| Formula | Symmetry | System | experimental value | Theory | Remark | Result |
|---|---|---|---|---|---|---|
| BaVAsO6 | P-31c | - | - | MS0 | - | reciprocal of the direction-averaged inverse hole effective mass 1.602 m_0; energy relative to the P312 ordering -0.137 meV per atom |
| Hf4Ta4Ti7Mn | P-43m | - | - | SevenNet-l3i5 (machine-learned potential) | - | bulk modulus 128 GPa |
| C6H28N6S6Ge2 | P-1 | - | - | PBEsol | - | G_VRH 6.89 GPa; VRH Young's modulus 18.12 GPa; isotropic Poisson ratio (VRH) 0.314; longitudinal sound velocity vl (polycrystalline) 3.830 km/s; vt (polycrystal) 1.994 km/s |
| CuAu-ordered copper indium sulfide | - | - | CuInS2 (I-42d): volume 21.20 Å³/atom (diffraction) | LAK | - | average volume per atom 22.2 Å^3/atom |
| Mo5Pd | P4/mmm | - | - | r²SCAN | - | average volume per atom 15.7 Å^3/atom |
| ScAgAlSn | Pmmm | - | - | LDA | without LO-TO splitting | ω_max(Γ) 277 cm^-1 |
| Ti4CdC2As | P-6m2 | - | - | r²SCAN | - | density of electronic states g(E) within roughly 0.2 eV on either side of the Fermi level 0.633 states/eV per atom |
| PtS2F2 | C2/m | - | - | OFR2 | - | calculated VBM–CBM gap 0.00 eV |
| SrBa2YTe4 | P2/m | - | - | r²SCAN | - | ρ 5.287 g/cm³; mean nearest-neighbour distance 3.267 angstrom; unit-cell parameter a 8.190 angstrom; unit-cell edge length b 4.704 angstrom; unit cell dimension c 8.292 angstrom; conventional unit-cell parameter β 109.0 degrees |
| half-Heusler ThRhSb | - | - | - | TASK | - | reciprocal of the direction-averaged inverse hole effective mass 0.217 m_0 |
| TaMoMn | Imma | - | - | SevenNet-l3i5 (machine-learned potential) | without LO-TO splitting | ω_max(Γ) 323 cm^-1 |
| Zr4Ir2Co | R-3m | - | - | r²SCAN | - | unit-cell parameter a 4.588 angstrom; unit cell dimension c 22.32 angstrom; ρ 9.897 g/cm³; mean nearest-neighbour distance 2.790 angstrom; minimum distance from Zr to its nearest neighbors 2.783 angstrom; longest Zr bond length in the first coordination shell 2.828 angstrom |
| BaAgN | C2/c | ε_[010] = -1.2%, uniaxial | - | r²SCAN | - | unit-cell parameter a 15.35 angstrom; unit-cell edge length b 5.755 angstrom; unit cell dimension c 9.545 angstrom; ρ 6.324 g/cm³; mean nearest-neighbour distance 2.321 angstrom; minimum distance from Ba to its nearest neighbors 2.763 angstrom |
| SnGeSe2 | Pmc21 | - | - | MACE-MPA-0 (machine-learned potential) | doubtful: it includes the strain energy of another functional's geometry | energy relative to the P21/c ordering 3.843 meV per atom |
| Cr5Re2 | I4/mmm | - | - | revTPSS | - | calculated VBM–CBM gap 0.00 eV |
| RhPd3 | Pmmn | - | - | PET-OMat-S (machine-learned potential) | - | average volume per atom 15.1 Å^3/atom |
| stannite copper zinc silicon sulfide | - | +1.6% (110) biaxial strain, out-of-plane dimension fixed | unstrained Cu2ZnSiS4 (wurtz-stannite, Pmn21): smallest direct gap 3.48 eV (single crystal, E parallel to c, extrapolated to 0 K, piezoreflectance) | PBEsol | - | calculated smallest valence-to-conduction band gap at the same k-point 1.091 eV |
| Y2CoIr2Pd | C2/m | - | - | HISS | not the ground state | calculated VBM–CBM gap 0.00 eV |
| C7H9N | Fdd2 | pressure: 1.5 GPa | C7H9N (Fdd2) at ambient pressure: volume 9.48 Å³/atom (120 K, diffraction) | rVV10 | - | average volume per atom 8.1 Å^3/atom |
| TiZr2S5Se | Cm | (001) biaxial strain, ε = -1.5% | - | HSE06+D3(BJ) | - | photon energy at which the absorption coefficient reaches 10 μm⁻¹ 1.891 eV; reflectivity at 589 nm 38.16 %; index of refraction at 589 nm 4.025; k (589 nm) 0.885; index of refraction at 193 nm 2.267; k (193 nm) 1.819 |
| Ba2FePbO6 | P4/mmm | - | - | PBEsol+DMFT | - | largest persistent d-electron local moment in the paramagnet 3.768 Bohr magnetons; largest instantaneous d-shell moment m_inst 3.921 Bohr magnetons |
| Nb5Ir7 | Pmm2 | (001) biaxial strain, ε = +1.2% | - | r²SCAN | - | unit-cell parameter a 2.860 angstrom; unit-cell edge length b 13.88 angstrom; unit cell dimension c 4.786 angstrom; ρ 15.82 g/cm³; mean nearest-neighbour distance 2.747 angstrom; minimum distance from Ir to its nearest neighbors 2.720 angstrom |
| Bi2TeO6 | Aea2 | -1.5% biaxial strain in the (001) plane | - | SevenNet-l3i5 (machine-learned potential) | - | strain energy 4.210 meV per atom; average in-plane stress (tensile positive) -3.222 GPa |
| SbAl4PAs4 | Imm2 | - | - | r²SCAN | - | ρ 3.831 g/cm³; mean nearest-neighbour distance 2.474 angstrom; unit-cell parameter a 4.025 angstrom; unit-cell edge length b 4.029 angstrom; unit cell dimension c 29.95 angstrom; ⟨d⟩ from the Sb site to its 4 NNs 2.803 angstrom |